First-principles data

Formula	Space group	Case	Theory	Remark	Result	experimental value
S	P2₁2₁2₁	neutral V_S center (site 1 of 4), 32-atom cell	r2SCAN+D3(BJ)	-	mean outward shift of the defect site's first shell of neighbours -0.893 Å; largest shift of a host atom 1.573 Å	-
Ta2Mo2SSe7	Pm	Bi substituting for Se (site 4 of 7), 1 in 14	mBEEF	-	density of states within about 0.4 eV of the Fermi level 0.482 states/eV per atom	-
MgTi₄S₈	R3̄m	Se_S center (4-fold site), 3.12% Se	DFT-PBEsol	-	density of states within about 0.4 eV of the Fermi level 0.436 states/eV per atom	-
ordered Mg₀.₅Zn₀.₅S(001)	Pnma	20.6 Å film	SG4	-	electron affinity 3.39 eV	-
Ir₃Ni(100)	I4/mmm	7.5 Å film	optPBE-vdW	-	density of states within about 0.2 eV of the Fermi level 1.640 states/eV per atom	-
Ti₆CSb₂	P6̄2m	neutral Nᵢ center, 27-atom cell, from the pure elements	hybrid DFT (HSE06)	doubtful: it includes the strain energy of another functional's geometry	defect formation energy -1.69 eV	-
CoTe₂(100)	C2/m	9.6 Å film	hybrid DFT (HSE06)	-	calculated band gap 0.00 eV	bulk CoTe2 (Pnnm): band gap 0 eV (a metal, no gap)
HfNbAg(100)	P4/nmm	6.8 Å film	HSEsol	-	work function 3.71 eV	-
Sc₃Fe₂Cu	P4/mmm	-	v2-sregTM	doubtful: the average over energy may be far from the value at the Fermi level itself, and can even change the other way	density of states within about 0.4 eV of the Fermi level 0.858 states/eV per atom	-
La₂Cu₄Ga₃Sn	P4̄m2	neutral Sn_Ga center (4-fold site), 30-atom cell, from the pure elements	PET-OMat-S (machine-learned potential)	-	defect formation energy 0.03 eV	-
Ni₅Co₃Cu₃	Cm	-	DFT (r2SCAN)	doubtful: it includes the strain energy of another functional's geometry	energy of mixing from Ni5Cu6 and Ni5Co6 in the C2/m structure 49.60 meV/atom	-
YNiAl₂	Cmcm	-	DFT (r2SCAN)	-	density of states within about 0.4 eV of the Fermi level 0.415 states/eV per atom; shear modulus (Hill average) 63.74 GPa; Young's modulus (Hill average) 156.8 GPa; Poisson's ratio (Hill average) 0.230; longitudinal speed of sound in a polycrystal 6.204 km/s; transverse speed of sound in a polycrystal 3.675 km/s	-